In5P3As2 (R3m) | PET-OMat-S (machine-learned potential) | formation energy: -0.22 eV atom⁻¹
hexagonal yttrium(III) oxide (P-3m1), (0001) surface plane, film 17.3 angstroms in thickness | BLYP | surface energy σ: 0.64 J/m^2 [measured: Y2O3 (cubic, Ia-3): mean surface energy = 1.66 J/m² (surface enthalpy)]
Al4PAs2Sb (P-42m) | DFT (PBEsol) | conduction-band effective mass: 0.17 m_0
GeSiC (C2/m), Ga substituting for Si, 25% Ga | DFT (PBEsol) | density of electronic states g(E) within roughly 0.4 eV on either side of the Fermi level: 0.088 states/eV per atom
IrSbS (Pmn2_1), (1 0 0) surface plane, film 11.5 angstroms in thickness | DFT (PBE) (remark: doubtful: it includes the strain energy of another functional's geometry) | surface energy σ: 1.40 J/m^2
SrAg2Ga (R-3m), Ca substituting for Sr, 25% Ca | DFT (PBE) | density of electronic states g(E) within roughly 0.4 eV on either side of the Fermi level: 0.479 states/eV per atom
2H-aluminium phosphide, (10-10) surface plane, film 16.7 angstroms in thickness | DFT (PBEsol) | surface energy σ: 0.88 J/m^2
ZnGeAs2 (R3m), (11-20) surface, 4.0 Å film | r2SCAN meta-GGA | calculated bandgap: 1.20 eV [measured: bulk ZnGeAs2 (I-42d): band gap = 1.15 eV]
platinum nickel silicide (PtNiSi2), (010)-cut slab, film thickness ~12 Å, plane indexed on the ordered lattice, Co replacing the outermost Pt atoms | DFT (PBEsol) | vacuum work function: 4.73 eV
Al4Sb3As (P-43m) | PBE+D3(BJ) | polycrystalline longitudinal elastic wave velocity v_l: 4.936 km s⁻¹ | transverse elastic wave velocity in the polycrystal: 2.774 km s⁻¹ | Debye temperature from elastic wave velocities: 303.4 K
aluminum monoxycarbide (P-6m2), (11-20) surface plane, film 5.2 angstroms in thickness | r2SCAN meta-GGA | calculated bandgap: 2.18 eV
löllingite (iron diarsenide) | DFT-LDA | volume per atom: 14.4 Å³/atom [measured: volume = 15.24 Å³/atom (diffraction)]
cadmium zinc sulfide (CdZnS2) (R3m), (11-20) surface plane, film 5.9 angstroms in thickness | PET-OMAD-S (machine-learned potential) | surface energy σ: 0.41 J/m^2
Ga2AlNP2, (010)-cut slab, film thickness ~7 Å, plane indexed on the ordered lattice, As replacing the outermost P atoms | HSE06@PBE | electron affinity: 3.42 eV
Si3C2Ge (P2_1) | optB88-vdW (remark: doubtful: it includes the strain energy of another functional's geometry) | formation energy: 0.17 eV atom⁻¹
KBiS2 (R-3m), (11-20) surface, 10.2 Å film | LAK | electron affinity: 2.95 eV